DFT results

Q: What does PET-OMat-S (machine-learned potential) give for Pb2Cd2Sn2TeSe5 (space group No. 8)?
A: The Hill shear modulus is 16.69 GPa, the Young's modulus (Voigt–Reuss–Hill average) is 43.53 GPa, the maximum phonon frequency at Γ (simulation cell) is 141.8 cm-1, the mixing enthalpy with respect to Cm PbCdSnTe3 and Cm PbCdSnSe3 is 0.036 meV per atom, the Hill-averaged Poisson ratio is 0.304 and the polycrystalline longitudinal elastic wave velocity v_l is 2.941 km/s.

Q: What does DFT (r2SCAN) give for the MnCo2 (0001) surface (space group No. 164) (11.8 Å slab) (remark: doubtful: it includes the strain energy of another functional's geometry)?
A: The specific surface energy is 2.40 J m⁻².

Q: What does MS2 give for rocksalt indium mononitride?
A: The bulk modulus B is 167 GPa.
In the lab, it shows a bulk modulus of 170 GPa.

Q: What does DFT (PBE) give for the titanium monosilicide (1 1 0) surface (space group No. 225) (7.1 Å slab)?
A: The vacuum work function is 4.25 eV.

Task: estimate the PBE+D3 result for the Al2PAs (11-20) surface (space group No. 160) (5.9 Å slab).
Answer: EA 5.08 eV

Q: What does PBE+D3(BJ) give for a freestanding sheet of ReSSe (space group No. 160) (layer count 5)?
A: The average distance from each atom to its closest neighbor is 2.439 Å, the thickness between the outermost atoms is 28.82 Å and the mean layer spacing is 6.356 Å.

Q: What does hybrid DFT (HSE06) give for In4SbAsP2 (space group No. 111) (remark: doubtful: it includes the strain energy of another functional's geometry)?
A: The mixing enthalpy with respect to P-43m In4AsP3 and P-43m In4Sb3As is 31.27 meV per atom.

Q: What does PET-OMat-S (machine-learned potential) give for Fe2SnGe (space group No. 187)?
A: The enthalpy of formation is -0.03 eV/atom.

Q: What does DFT (PBEsol) give for Ga6N3P2As (space group No. 1)?
A: The lattice constant a is 3.512 Å, the lattice constant b is 5.749 Å and the lattice parameter c is 9.484 Å.

Q: What does PW91 give for the yttrium monoaluminate (1 0 0) surface (space group No. 62) (5.3 Å slab)?
A: The theoretical bandgap is 3.40 eV.

Q: What does HSE06+D3(BJ) give for a sheet of BiSbTe3 (space group R3m) (1 layer)?
A: The theoretical minimum direct energy gap is 1.383 eV.

Q: What does HSE03 give for a sheet of Sb2SeTe2 (space group R3m) (2 layers) (remark: doubtful)?
A: The EA is 4.56 eV.

Q: What does DFT (r2SCAN) give for Cd2In3GaS8 (space group C2)?
A: The volume per atom is 25.2 A^3/atom.

Task: estimate the PBE0@PBE result for the (010) surface of HgP4 (space group P21/c) (15.6 Å film).
Answer: theoretical minimum direct energy gap 1.750 eV

Task: estimate the DFT (PBE) result for InAl2Ga3N6 (space group No. 8).
Answer: volume per atom 12.0 A^3/atom

Q: What does PET-OMat-S (machine-learned potential) give for Ba2Ca5 (space group No. 12)?
A: The lowest zone-centre optic mode frequency (negative when imaginary) is 35.31 cm-1.

Q: What does MS2 give for neutral hydrogen in an interstitial position (H_i) in digallium pentatelluride (space group No. 87) (supercell of 28 atoms, under tellurium-rich conditions) (remark: doubtful: it includes the strain energy of another functional's geometry)?
A: The E_f is 1.31 eV.

Q: What does DFT (PBEsol) give for the rocksalt stannous telluride (0 0 1) surface (9.4 Å slab)?
A: The EA is 3.91 eV.
Measurements on SnTe (cubic, Fm-3m) find an electron affinity of 4.5 eV (298 K).

Task: estimate the PET-OMat-S (machine-learned potential) result for In2ScAlN4 (space group Cm).
Answer: volume per atom 14.2 A^3/atom

Q: What does DFT (PBE) give for NiIrGeSi (space group No. 25)?
A: The mean nearest-neighbour (NN) distance of iridium for a coordination number of 10 is 2.671 Å.

Task: estimate the DFT (PBE) result for the (010) surface of TiMoAl6 (space group C2/m) (7.6 Å film).
Answer: vacuum work function 4.39 eV

Q: What does SevenNet-l3i5 (machine-learned potential) give for HfMoCN (space group P3m1)?
A: The Hill shear modulus is 114.8 GPa, the Young's modulus (Voigt–Reuss–Hill average) is 304.4 GPa, the c11 is 418.5 GPa, the c12 is 193.9 GPa, the c13 is 215.0 GPa and the c33 is 576.4 GPa.

Task: estimate the PBE+rVV10L result for MoCrAl (space group No. 107).
Answer: DOS within ~0.2 eV of E_F 0.882 states/eV per atom and mean Fermi velocity ⟨v_F⟩ 2.795 10⁵ m/s

Q: What does DFT (PBEsol) give for the SrHfSbBi (11-20) surface (space group No. 160) (4.3 Å slab)?
A: The average distance from each atom to its closest neighbor is 2.933 Å, the height difference between the highest and lowest nuclei in the film is 2.781 Å and the minimum interatomic distance is 2.789 Å.